First-principles data

When ordered AuInSe1.5S0.5 [Pm, no. 6] is calculated with r²SCAN+D3(BJ) (remark: without LO-TO splitting), the top optical phonon is 339 cm⁻¹.
When ordered PtSe1.5Te0.5 [P3m1, no. 156] ([1-100] axis strained uniaxially by +2%) is calculated with rVV10 (remark: without LO-TO splitting), the top optical phonon is 198 cm⁻¹.
When NaCuAl2Se4 [I-4, no. 82] is calculated with HSE06 (remark: without LO-TO splitting), the top optical phonon is 367 cm⁻¹.
We ran HSE06+D3(BJ) on iodine trifluoride (IF3) [Cmc21, no. 36] (pressure: 4 GPa) (remark: without LO-TO splitting) and found that its top optical phonon is 639 cm⁻¹.
When In4Al3P2Sb5 [R3m, no. 160] (lattice fixed to that of In4Al3As2Sb5) is calculated with MACE-MPA-0 (machine-learned potential) (remark: without LO-TO splitting), the top optical phonon is 365 cm⁻¹.
When LaAgSb2 [P4/nmm, no. 129] is calculated with PBEsol (remark: without LO-TO splitting), the top optical phonon is 160 cm⁻¹. As measured, LaAgSb2 (P4/nmm) has a highest zone-centre phonon of 151 cm⁻¹ (single crystal, 295 K, Raman).
When B-vanadium(V) oxide [C2/c, no. 15] (+1.5% equibiaxial strain in (010)) is calculated with PBEsol (remark: without LO-TO splitting), the top optical phonon is 939 cm⁻¹. Measurements on unstrained V2O5 (layered V2O5 (PDF 41-1426), Pmmn) find a highest zone-centre phonon of 996 cm⁻¹ (powder, operando Raman spectroscopy).
We ran r2SCAN on B1 strontium oxide (-2.4% equibiaxial strain in (110)) (remark: without LO-TO splitting) and found that its top optical phonon is 271 cm⁻¹. In the lab, unstrained SrO (Fm-3m) shows a highest zone-centre phonon of 224 cm⁻¹.
We ran PET-OMat-S (machine-learned potential) on KLaSSe [R3m] (remark: without LO-TO splitting) and found that its top optical phonon is 211 cm⁻¹.
We ran LDA on ordered W0.5Mo0.5Ru [Pmmm, no. 47] (remark: without LO-TO splitting) and found that its top optical phonon is 233 cm⁻¹.
We ran PET-OMAD-S (machine-learned potential) on NaIrS2 [P63/mmc, no. 194] (remark: without LO-TO splitting) and found that its top optical phonon is 349 cm⁻¹.
When alpha-Ti [P63/mmc] (-0.5% uniaxial strain along [11-20]) is calculated with GFN1-xTB (tight binding) (remark: without LO-TO splitting), the top optical phonon is 307 cm⁻¹.
We ran HSEsol on ZrFeRhGa [F-43m, no. 216] (-0.75% equibiaxial strain in (001)) (remark: without LO-TO splitting) and found that its top optical phonon is 263 cm⁻¹.
When CsTlPb2Cl6 [R3] is calculated with r2SCAN (remark: without LO-TO splitting), the top optical phonon is 245 cm⁻¹.
When orthorhombic SiS2 [Ibam] (-1.5% uniaxial strain along [100]) is calculated with HSE06+D3 (remark: without LO-TO splitting), the top optical phonon is 637 cm⁻¹. In the lab, unstrained SiS2 (bulk chain structure of edge-sharing tetrahedra, Ibam) shows a highest zone-centre phonon of 630 cm⁻¹ (Raman).
When Cs2SrF4 [I4/mmm] is calculated with HSE06 (remark: without LO-TO splitting), the top optical phonon is 346 cm⁻¹.